compound & symmetry & case & functional & remark & result & observed \\
\hline
L12 LuAl$_3$ & - & - & GGA-PBE & doubtful & average Fermi velocity 6.838 10⁵ m/s & - \\
Hf2TiS3Se3 & Cm & +1.5% biaxial strain in the (001) plane & rev-vdW-DF2 & - & atomic volume 22.9 Å3/atom & - \\
MnFe$_2$CoNi$_8$ & Pmm2, orthorhombic & -2.4% [010] uniaxial strain & GGA-PBE & - & mean density of states in a window of roughly ±0.4 eV centred on E$_F$ 0.854 states/eV per atom; spin polarization P close to the Fermi level -39.07 %; largest local spin magnetic moment μ$_{spin}$ 3.279 μB; strain energy per atom 3.555 meV per atom; applied uniaxial stress (σ > 0 for tension) -3.934 GPa & - \\
ThCr$_2$B$_6$ & Immm, orthorhombic & - & MS2 & doubtful: it includes the strain energy of another functional's geometry & E$_{form}$ -0.50 eV per atom & - \\
CuSbF$_2$Br$_2$ & Pmn2$_1$, orthorhombic & - & PBE+D3(BJ) & - & a 3.850 Å; b-axis lattice constant 6.647 Å; unit-cell parameter c 9.382 Å; calculated density 5.300 g cm⁻³; avg. NN distance r$_{NN}$ 2.226 Å & - \\
GaInY$_2$As$_4$ & P4/mmm, tetragonal & - & LDA & doubtful: it includes the strain energy of another functional's geometry & E$_{form}$ -0.68 eV per atom & - \\
cubic CdF$_2$ & - & biaxial ε$_∥$ = -1%, (111) plane & GW (G₀W₀@PBE) & - & theoretical energy band gap 5.34 eV & unstrained CdF2 (Fm-3m): band gap 8.0 eV (approximate) \\
bcc Pt & - & - & EAM (force field) & - & atomic volume 15.1 Å3/atom & Pt (Fm-3m): volume 15.09 Å³/atom (diffraction) \\
TiMoCN & Cm, monoclinic & biaxial ε$_∥$ = -2.4%, (001) plane & LDA & - & mean density of states in a window of roughly ±0.4 eV centred on E$_F$ 0.361 states/eV per atom; strain energy per atom 23.16 meV per atom; mean in-plane stress σ$_∥$ (positive = tensile) -15.25 GPa & - \\
ordered Sn$_{0.5}$Ge$_{0.5}$C & Cm, monoclinic & biaxial ε$_∥$ = -0.5%, (001) plane & r²SCAN & - & theoretical direct gap E$_g$,dir 2.215 eV & - \\
Hf$_3$VN$_4$ & Pm$\bar{3}$m, cubic & in the Hf$_3$TiN$_4$ lattice & r²SCAN & doubtful & mean density of states in a window of roughly ±0.2 eV centred on E$_F$ 0.220 states/eV per atom; modulus of rigidity (Hill average) 183.6 GPa; modulus of elasticity (Hill average) 451.9 GPa; elastic constant C$_{11}$ 628.0 GPa; elastic constant C$_{12}$ 105.6 GPa; elastic constant C$_{44}$ 144.5 GPa & - \\
Hf2ZrO6 & Immm & - & mBJ & doubtful & harmonic mean of the directional hole effective masses 0.746 m_0 & - \\
YbSi & Cmcm, orthorhombic & biaxial ε$_∥$ = +1%, (100) plane & GGA-PBE & - & maximum first-shell Yb–neighbour separation r$_{max}$ 3.915 Å; perpendicular strain ε$_⊥$ along the (100) normal -0.664 % & - \\
LiBiO$_3$ & R$\bar{3}$, rhombohedral & in the LiNbO$_3$ lattice & GGA-PBEsol & - & CBM effective mass 0.37 m_0 & - \\
KHgCl$_3$ & Pm$\bar{3}$m, cubic & - & GGA-PBEsol & - & mean density of states in a window of roughly ±0.2 eV centred on E$_F$ 0.088 states/eV per atom & - \\
GaTe & - & ultrathin sheet, strained +0.8% along both in-plane axes & GGA-PBE & - & electron affinity χ 3.90 eV & - \\
Li2MnCl4 & Fmmm & +3% biaxial strain in the (001) plane & GGA-PBE & - & atomic volume 20.4 Å3/atom & - \\
TiAlB$_4$ & Pmmm, orthorhombic & - & GGA-PBE & - & atomic volume 8.5 Å3/atom & - \\
GeSiCSn & P3m1, trigonal & under an applied pressure of 12 GPa & GGA-PBEsol & - & a 3.313 Å; unit-cell parameter c 20.43 Å; calculated density 5.936 g cm⁻³; avg. NN distance r$_{NN}$ 2.085 Å; shortest Si–X distance (X in the first shell) 1.774 Å; maximum first-shell Si–neighbour separation r$_{max}$ 1.871 Å & - \\
L12 LuPd$_3$ & - & - & revPBE & - & atomic volume 17.5 Å3/atom & volume 16.43 Å³/atom (diffraction) \\
SnSi$_5$C$_6$ & P3m1, trigonal & - & GGA-PBEsol & - & harmonic mean of the directional hole effective masses 0.608 m_0 & - \\
BiSb$_3$Se$_2$Te$_4$ & R3m, rhombohedral & biaxial ε$_∥$ = -3%, (0001) plane & PBE+D3(BJ) & - & unit-cell parameter c 60.76 Å; calculated density 7.037 g cm⁻³; avg. NN distance r$_{NN}$ 2.976 Å; shortest Bi–X distance (X in the first shell) 3.016 Å; maximum first-shell Bi–neighbour separation r$_{max}$ 3.049 Å; perpendicular strain ε$_⊥$ along the (0001) normal 3.285 % & - \\
GeS$_{4}$Se$_{4}$Sn$_{2}$Ti & C2, no. 5 & fixed Sn$_{2}$SiGeS$_{4}$Se$_{4}$ cell & GGA-PBEsol & - & CBM effective mass 0.84 m_0 & - \\
GeSb$_2$Se$_4$ & - & ultrathin sheet & LDA & without LO-TO splitting & highest optical phonon frequency at Γ 222 cm-1 & - \\
TiTa & Cmmm, orthorhombic & - & GGA-PBEsol & - & a 3.229 Å; b-axis lattice constant 4.592 Å; unit-cell parameter c 4.595 Å; calculated density 11.15 g cm⁻³; avg. NN distance r$_{NN}$ 2.807 Å; shortest Ti–X distance (X in the first shell) 2.807 Å & - \\
Pt3VO4F3 & R3 & - & r²SCAN & - & magnetization M 0.00 μB/atom & - \\
Pb$_2$AlNbO$_6$ & P4/mmm, tetragonal & - & LDA & doubtful & average ε$_∞$ 7.156 & - \\
Sc3GaN4 & R-3m & +2.25% uniaxial strain along [11-20], other dimensions held & GGA-PBEsol & - & avg. NN distance r$_{NN}$ 2.196 Å; shortest Sc–X distance (X in the first shell) 2.216 Å; maximum first-shell Sc–neighbour separation r$_{max}$ 2.253 Å & - \\
In2TeS & Ama2 & - & WC & - & E$_{form}$ -0.37 eV per atom & - \\
Hg8S7Se & P3m1 & - & PET-OMAD-S (machine-learned potential) & without LO-TO splitting & highest optical phonon frequency at Γ 282 cm-1 & - \\
NbTe$_2$ & - & ultrathin sheet, in the MoTe$_2$ lattice & GGA-PBE & - & work function 4.83 eV & - \\
TiGe & P63/mmc & - & r²SCAN & doubtful & average Fermi velocity 3.091 10⁵ m/s & - \\